DFT results

Compound	Space group	System	Method	Remark	Result	observed
NiAs-type FeSb	P63/mmc	(11-22) surface	RPBE	-	DFT-RPBE adsorption energy E_ads of H 0.09 eV; CO adsorption energy (RPBE) -1.09 eV; RPBE adsorption energy of H relative to that of CO 1.17 eV	-
threefold vacancy beside Al in HfO2 at Δμ(O) = −3 eV	-	-	VASP (PBEsol, Makov-Payne)	-	first-electron relaxation energy 1.03 eV; U parameter of the defect centre 0.276 eV; E_B 1.27 eV	-
HfBrCl	P-3m1	-	HSE06+D3	-	calculated minimum direct band gap 2.14 eV; ρ 7.59 g/cm^3; decomposition energy (negative if stable) 23 meV per atom	-
0.95 µm of AlInSb2, doped to 1e15 cm⁻³	-	-	DFT (PBEsol)	-	energy above the parent binary compounds 6.7 meV per atom	-
USiAs	P2_1/m	-	DFT (r2SCAN)	-	ρ 8.99 g/cm^3; decomposition energy (negative if stable) 212 meV per atom; cohesive energy E_c 4.92 eV per atom; density of states at the Fermi energy 0.79 per eV per atom	-
PbBi2O6	P-31m	(0001) surface plane	band alignment in G0W0 (on r2SCAN's bands)	-	G₀W₀ ionisation potential (IP) 6.45 eV; one-shot GW electron affinity at the most stable facet 4.93 eV	-
Li2MgCl4	Imma	-	hybrid DFT (HSE06)	-	calculated band gap E_g 6.88 eV	-
Ca2ZrS4	Cmmm	-	DFT (r2SCAN)	-	formation enthalpy -2.19 eV per atom	-
strained Pt/Co3/Rh1/Zn1 heterostructure (ε = −2%)	-	-	Quantum ESPRESSO (ultrasoft)	-	Φ 4.58 eV; cap work of separation 5.00 J/m2	-
Pb(AsF6)F3	C2/c	(100) surface	r2SCAN+rVV10	-	semilocal electron affinity χ = E_vac − E_C 9.24 eV; ionization energy (IE) calculated with a semilocal XC functional 11.04 eV	-
LaNbN2	R-3m	-	DFT (r2SCAN)	-	net spin moment 0.00 μ_B/atom	-
AgCuAl2Te4	I-42m	-	HSE06+D3	-	net spin moment 0.00 μ_B/atom	-
Os2TlP2	I4/mmm	(001) surface plane	r2SCAN+rVV10	-	surface energy per unit area 0.37 J/m2	-
GaAs-on-Ga3InAs4 stack (Ga3InAs4 strain +0.3%, cation-first sequence)	-	-	HSE06 with PBE spin-orbit shift and PBE potential alignment	positive if it keeps its carrier in the second material	conduction band offset (CBO) 0.181 eV	-
inverse perovskite Ca3SnO	-	-	hybrid DFT (HSE06)	-	calculated minimum direct band gap 0.35 eV	-
CrNiP	Pnma	-	DFT (r2SCAN)	-	net spin moment 1.00 μ_B/atom	saturation moment per atom 0.272 μB (polycrystal, 4.2 K, SQUID magnetometry)
cancrinite-type SiO2 at 1 bar and 345 K	-	Xe, single gas	VASP (PBE-D3)	-	heat of adsorption 35.4 kJ/mol; activation barrier for intracrystalline diffusion 0.117 RT; log₁₀[K_H/(mmol g⁻¹ bar⁻¹)] 1.46	-
cadmium-doped GaSb with a dopant concentration of 10^20 cm⁻³, grown at 400 °C and anion share 0.65	-	-	VASP (PBEsol)	-	log₁₀(p/cm⁻³) 20.00; acceptor energy level 0.0115 eV; supersaturation of the dopant -0.0268 eV	-
MgTi2Rh	P4/nmm	-	DFT (r2SCAN)	-	ρ 5.37 g/cm^3; decomposition energy (negative if stable) 105 meV per atom; cohesive energy E_c 4.53 eV per atom; density of states at the Fermi energy 0.42 per eV per atom	-
Al10Ga26N36:Zn	-	-	VASP (PBE)	-	defect level (VBM = 0) 0.3767 eV; nonradiative hole capture barrier 0.202 eV; log₁₀ of the hole capture coefficient C_p -6.60 cm³/s; DLTS signal peak temperature T_p 185 K	-
ScZrSb	I4/mmm	-	r2SCAN+rVV10	the magnetic order is undecided	net spin moment 0.00 μ_B/atom	-
Rb3Au7	Cmmm	-	DFT (PBE)	-	ρ 9.48 g/cm^3; decomposition energy (negative if stable) -26 meV per atom; cohesive energy E_c 2.65 eV per atom; density of states at the Fermi energy 0.23 per eV per atom	-
Mg2SnSe4	I-4	-	r2SCAN+rVV10	-	formation enthalpy -0.97 eV per atom	-
Na3SbO3	I-43m	-	DFT (r2SCAN)	-	cell volume per atom 15.1 Å^3/atom	-
SnS, doped with 10^18.75 cm⁻³ Na, grown at 480 °C with anion share 1	-	-	our DFT code (r2SCAN)	in holes, at the solubility limit	common logarithm of the doping limit per cubic centimetre 20.45	-
GaAlO3	Pna2_1	-	r2SCAN, of the electrons alone, at long wavelengths	-	optical refractive index 1.851; n_max − n_min 0.012	-
LaAcMg4	F-43m	ion: H, by: interstitial	the learned potential PET-MAD (on structures that it relaxed and DFT didn't)	-	ML-potential diffusion barrier for interstitial H 0.20 eV; MLIP hydrogen interstitial migration energy for three-dimensional diffusion 0.20 eV	-
LaPd	Pm-3m	-	DFT (PBE)	-	ρ 8.15 g/cm^3; decomposition energy (negative if stable) 73 meV per atom; cohesive energy E_c 4.72 eV per atom; density of states at the Fermi energy 0.90 per eV per atom	-
Ti2CdN	P63/mmc	(10-13) surface	DFT (r2SCAN)	-	surface energy per unit area 1.88 J/m2	-
ζ′-Au5Sn	-	-	DFT (PBE)	-	net spin moment 0.00 μ_B/atom	-
CaScPt	I4/mmm	-	DFT (r2SCAN)	-	ρ 6.47 g/cm^3; decomposition energy (negative if stable) 62 meV per atom; cohesive energy E_c 4.81 eV per atom; density of states at the Fermi energy 0.64 per eV per atom	-
Si: the Si(001) surface with 4 N and 2 H added, structure c7678a	-	-	our DFT code (PBEsol)	-	energy change from the start -5.89 eV	-